Simulation summary

Formula; Space group; Functional; Cell volume per atom [A^3/atom]; experimental value
hP12-WB2; P63/mmc; DFT-r2SCAN; 9.1; volume 8.91 Å³/atom (diffraction)
ordered Ba0.25Sr1.75GaNbO6; P3m1, #156; PBE0; 12.6; -
Tc5Si3; P6_3/mcm, #193; DFT-r2SCAN; 13.4; -
Ra4Ba4PtHf7O24; P3m1, #156; r2SCAN+rVV10; 14.9; -
NaAlCr4O8; F-43m; r2SCAN+U; 10.4; -
ordered K0.5Li5.5BP3O8; Imm2, #44; r2SCAN+rVV10; 11.8; -
Cs2NaPt3RhTe6; R-3m; r2SCAN+rVV10; 30.3; -
Pt13Ag3; P-6m2, #187; DFT-r2SCAN; 15.6; -